{"formula": "orthorhombic GaAl₂P₂As (010) surface", "sg": "Imm2, no. 44", "case": "5.9 Å thick layer", "xc": "r2SCAN+D3(BJ)", "electron affinity [eV]": 5.00}
{"formula": "Al₅GaSe₄S₂", "case": "ultrathin sheet", "xc": "DFT-LDA", "remark": "doubtful", "electron affinity [eV]": 4.10}
{"formula": "hexagonal BN", "sg": "P-6m2, no. 187", "case": "ultrathin sheet, number of layers: 2", "xc": "revPBE", "remark": "doubtful", "electron affinity [eV]": 1.22, "experiment": "BN (cubic, F-43m): electron affinity -0.3 eV"}
{"formula": "InAs", "case": "film with its surfaces parallel to the (110) planes, ≈11-Å-thick layer", "xc": "SCAN", "electron affinity [eV]": 4.16}
{"formula": "orthorhombic Mg₂SnO₄ (100) surface", "sg": "Pbam, no. 55", "case": "7.8 Å thick layer", "xc": "DFT (PBEsol)", "electron affinity [eV]": 4.80}
{"formula": "zinc-blende SnGe (110) surface", "case": "hydrogen-terminated film, 10.8 Å thick", "xc": "DFT (PBE)", "electron affinity [eV]": 4.21}
{"formula": "orthorhombic SnPtSe₄ (110) surface", "sg": "Imma, no. 74", "case": "10.9 Å thick layer", "xc": "DFT (PBE)", "electron affinity [eV]": 5.12}
{"formula": "trigonal Cd₂SeTe (11-20) surface", "sg": "P3m1, no. 156", "case": "6.7 Å thick layer", "xc": "SCAN", "electron affinity [eV]": 3.85}
{"formula": "tetragonal Ga₄AlAs₅ (100) surface", "sg": "I-4, no. 82", "case": "18.0 Å thick layer", "xc": "DFT (PBEsol)", "electron affinity [eV]": 4.04}
{"formula": "trigonal Ga₂PSb (11-20) surface", "sg": "P3m1, no. 156", "case": "4.1 Å thick layer", "xc": "DFT (PBEsol)", "electron affinity [eV]": 3.68}
{"formula": "trigonal Cd₃S₂Se (11-20) surface", "sg": "P3m1, no. 156", "case": "8.5 Å thick layer", "xc": "PBE+D3(BJ)", "electron affinity [eV]": 4.38}
{"formula": "2H-SnS₂", "sg": "P-3m1, no. 164", "case": "ultrathin sheet, number of layers: 2", "xc": "DFT-LDA", "electron affinity [eV]": 5.42, "experiment": "SnS2 (P-3m1): electron affinity 4.16 eV (single crystal, 300 K, slight surface contamination, possible band bending, XPS and IPES)"}
{"formula": "trigonal InGaNAs (11-20) surface", "sg": "P3m1, no. 156", "case": "7.4 Å thick layer", "xc": "RPBE+D3", "electron affinity [eV]": 4.16}
{"formula": "CdF2", "case": "sheet", "xc": "revPBE+D3(BJ)", "electron affinity [eV]": 4.70}
{"formula": "CaAl2Si2-type BaCd2As2", "sg": "P-3m1", "case": "(10-11) surface, 6.9 Å film", "xc": "HSE06@PBE", "electron affinity [eV]": 3.43}
{"formula": "BiSbSeTe₂", "case": "ultrathin sheet", "xc": "r2SCAN meta-GGA", "electron affinity [eV]": 4.44}
{"formula": "TiO₂(B)", "case": "(100) slab, 11.7 Å thick layer", "xc": "LAK", "electron affinity [eV]": 4.60, "experiment": "TiO2 (phase not stated): electron affinity 4.1 eV"}
{"formula": "ScSbSeSTe", "case": "ultrathin sheet", "xc": "DFT-LDA", "remark": "doubtful", "electron affinity [eV]": 5.06}
{"formula": "monoclinic SbGaSe₂Te", "sg": "Cm, no. 8", "case": "ultrathin sheet, number of layers: 1", "xc": "PBE+D3(BJ)", "remark": "doubtful", "electron affinity [eV]": 4.29}
{"formula": "rhombohedral GeS (11-20) surface", "sg": "R3m, no. 160", "case": "7.5 Å thick layer", "xc": "DFT (PBEsol)", "electron affinity [eV]": 4.02, "experiment": "GeS (Pnma): electron affinity 4.11 eV (photoemission ionisation energy minus band gap)"}
{"formula": "rhombohedral BiSbSe₂Te", "sg": "R3m, no. 160", "case": "ultrathin sheet, number of layers: 1", "xc": "HSE06@PBE", "electron affinity [eV]": 4.47}
{"formula": "Sn₂Ge₂Se₃S₅", "case": "ultrathin sheet", "xc": "SCAN", "remark": "doubtful", "electron affinity [eV]": 5.67}
{"formula": "KF", "case": "film with its surfaces parallel to the (110) planes, ≈11-Å-thick layer", "xc": "DFT (PBE)", "electron affinity [eV]": 0.90}
{"formula": "wurtzite GaAs", "sg": "P63mc", "case": "(11-20) surface, 6.0 Å film", "xc": "HSE06 hybrid DFT", "electron affinity [eV]": 4.25, "experiment": "GaAs (F-43m): electron affinity 4.07 eV (p-type)"}
{"formula": "rhombohedral GeBiSbTe₄", "sg": "R3m, no. 160", "case": "ultrathin sheet, number of layers: 1", "xc": "B3LYP", "remark": "doubtful", "electron affinity [eV]": 4.00}
{"formula": "MgO", "case": "film with its surfaces parallel to the (110) planes, ≈8-Å-thick layer", "xc": "HSE06@PBE", "electron affinity [eV]": 2.29}
{"formula": "AlGaTeSe", "case": "ultrathin sheet", "xc": "DFT-LDA", "remark": "doubtful", "electron affinity [eV]": 3.47}
{"formula": "tetragonal GaAl₂SbAs₂ (100) surface", "sg": "I-4m2, no. 119", "case": "4.2 Å thick layer", "xc": "DFT (PBE)", "electron affinity [eV]": 3.90}
{"formula": "tetragonal ZrO₂ (100) surface", "sg": "P4₂/nmc, no. 137", "case": "9.0 Å thick layer", "xc": "BLYP", "electron affinity [eV]": 2.07, "experiment": "ZrO2 (phase not stated): electron affinity 2.4 eV"}
{"formula": "rhombohedral Sb₂Se₂Te", "sg": "R3m, no. 160", "case": "ultrathin sheet, number of layers: 3", "xc": "PBE+D2", "remark": "doubtful", "electron affinity [eV]": 5.30}
{"formula": "rhombohedral GeSi₃ (11-20) surface", "sg": "R3m, no. 160", "case": "hydrogen-terminated film, 11.6 Å thick", "xc": "HSE06@PBE", "electron affinity [eV]": 3.37}
{"formula": "trigonal Rb₂PtC₂ (11-20) surface", "sg": "P-3m1, no. 164", "case": "5.5 Å thick layer", "xc": "r2SCAN meta-GGA", "electron affinity [eV]": 0.34}